First-principles data

We ran PBE+D3(BJ) on NbMo2S3Se3 (P3m1) (+2.25% biaxial strain in the (0001) plane) and found that its density of states N(E) averaged over approximately EF ± 0.2 eV is 0.302 states/eV per atom.

When ZrTiCl8 (P2) is calculated with PET-OMAD-S+D3(BJ) (machine-learned potential), the Hill-averaged shear modulus GH is 8.56 GPa, the polycrystalline Young's modulus (Hill) is 21.50 GPa and the Poisson's ratio (Voigt–Reuss–Hill average) is 0.256.

We ran DFT-PBEsol on AuCu3-type YPt3 and found that its density of states N(E) averaged over approximately EF ± 0.2 eV is 0.665 states/eV per atom, its average vF is 4.134 10⁵ m/s, its isotropically averaged Drude plasma energy is 4.987 eV and its ρ0λ averaged over transport directions is 10.05 10⁻¹⁶ Ω m².

We ran DFT-PBEsol on Cd4SeSTe2 (P2/m) and found that its ρ_calc is 7.075 g/cc, its average nearest-neighbour interatomic distance is 2.829 Å, its unit cell dimension a is 7.022 Å, its unit-cell parameter b is 4.041 Å, its c is 7.140 Å and its β (conventional cell) is 109.1 degrees.

When CoNi2Si6 (Immm) (-1.6% biaxial strain in the (001) plane) is calculated with DFT-PBE, the calculated E_gap is 0.00 eV.

We ran DFT-PBE on VN (vanadium nitride) (P-6m2) (on the lattice of NbN) (remark: doubtful) and found that its density of states N(E) averaged over approximately EF ± 0.2 eV is 0.193 states/eV per atom.

When PbGe7 (P3m1) is calculated with GFN1-xTB (tight binding), the density of states N(E) averaged over approximately EF ± 0.2 eV is 0.113 states/eV per atom, the Hill-averaged shear modulus GH is 23.23 GPa, the polycrystalline Young's modulus (Hill) is 61.91 GPa, the elastic stiffness constant C11 is 90.60 GPa, the elastic stiffness constant C12 is 46.86 GPa and the elastic stiffness constant C13 is 42.59 GPa.

Measurements on unstrained GeO2 (rutile, P42/mnm) find a highest zone-centre phonon of 870 cm⁻¹ (B2g Raman). When rutile germanium dioxide (+1.6% biaxial strain in the (001) plane) is calculated with DFT-PBE (remark: without LO-TO splitting), the highest optical phonon frequency at Γ is 761 cm-1.

We ran PET-OMat-S (machine-learned potential) on HfSnS4 (P21/m) and found that its formation enthalpy is -0.82 eV atom⁻¹.

We ran GLLB-SC on 2H-molybdenum ditelluride (P63/mmc) (-0.75% biaxial strain in the (0001) plane) and found that its directionally averaged hole effective mass (harmonic mean) is 0.732 m0.

When GeSi2O6 (C2) (-1.5% biaxial strain in the (001) plane) is calculated with HSE06@PBE, the calculated minimum direct energy gap is 6.877 eV.

In experiments on MoSeS (P3m1), the optical gap is 1.78 eV (film, 1 layer, 0 K, photoluminescence of the neutral exciton). We ran HSE06@PBE on MoSeS (P-6m2) (+1.5% biaxial strain in the (0001) plane) and found that its calculated E_gap is 0.85 eV.

Experimentally, ZrO2 (tetragonal, P42/nmc) at ambient pressure has a band gap of 5.8 eV. We ran GW (G₀W₀@PBE) on ZrO2 (zirconia) (P42/nmc) (at 1.5 GPa) and found that its calculated E_gap is 5.55 eV.

We ran MACE-MPA-0 (machine-learned potential) on KSrZrNbO6 (P4/nmm) and found that its mean atomic volume is 14.1 Å^3/atom.

We ran DFT-r2SCAN on Ta2MoVC4 (C2/m) (+1% biaxial strain in the (001) plane) and found that its mean atomic volume is 10.6 Å^3/atom.

In the lab, unstrained MgCr2O4 (I41/amd) shows an ordered moment of 2.08 μB (for Cr, neutron diffraction). When MgCr2O4 (magnesium chromite) (I41/amd) (+3% biaxial strain in the (001) plane) is calculated with DFT-PBEsol, the directionally averaged hole effective mass (harmonic mean) is 2.110 m0, the maximum local spin moment is 2.689 μ_B, the E_strain is 9.783 meV per atom and the half-trace of the in-plane stress tensor (compression negative) is 5.004 GPa.

We ran PET-OMat-S (machine-learned potential) on ThPtSn (F-43m) (remark: without LO-TO splitting) and found that its highest optical phonon frequency at Γ is 134 cm-1.

When Pb6S5Se (C2/m) is calculated with DFT-PBEsol, the mean atomic volume is 26.2 Å^3/atom.

When CrPdOSe (Cm) is calculated with DFT (LDA), the unit cell dimension a is 13.99 Å, the unit-cell parameter b is 3.028 Å, the c is 5.139 Å, the ρ_calc is 7.799 g/cc, the average nearest-neighbour interatomic distance is 2.059 Å and the β (conventional cell) is 97.56 degrees.

As measured, CdCl2 (R-3m) has a = 3.854 Å (CdCl2 type) and a density of 4.05 g/cm³ (hexagonal). When CdCl2 (cadmium chloride) (R-3m) is calculated with PBE+D3(BJ), the unit cell dimension a is 3.856 Å, the c is 17.57 Å, the ρ_calc is 4.034 g/cc, the average nearest-neighbour interatomic distance is 2.652 Å, the shortest Cd–X distance (X in the first shell) is 2.652 Å and the maximum distance from Cd to its first-shell neighbors is 2.652 Å.

When Fe7Pd (Cmmm) is calculated with DFT-PBE, the density of states N(E) averaged over approximately EF ± 0.2 eV is 0.922 states/eV per atom, the spin polarization near EF is 4.03 % and the maximum local spin moment is 2.673 μ_B.

We ran DFT-PBEsol on LaBiAl2O6 (P4/mmm) and found that its mean atomic volume is 10.7 Å^3/atom.

When ZrRu6Ge3Si3 (P-6m2) (on the lattice of ZrCo6Ge3Si3) is calculated with DFT-PBE, the density of states N(E) averaged over approximately EF ± 0.4 eV is 0.780 states/eV per atom.

We ran DFT-r2SCAN on ferroelectric LiTaO3 (R3c) (-1.5% uniaxial strain along [11-20]) (remark: without LO-TO splitting) and found that its highest optical phonon frequency at Γ is 920 cm-1.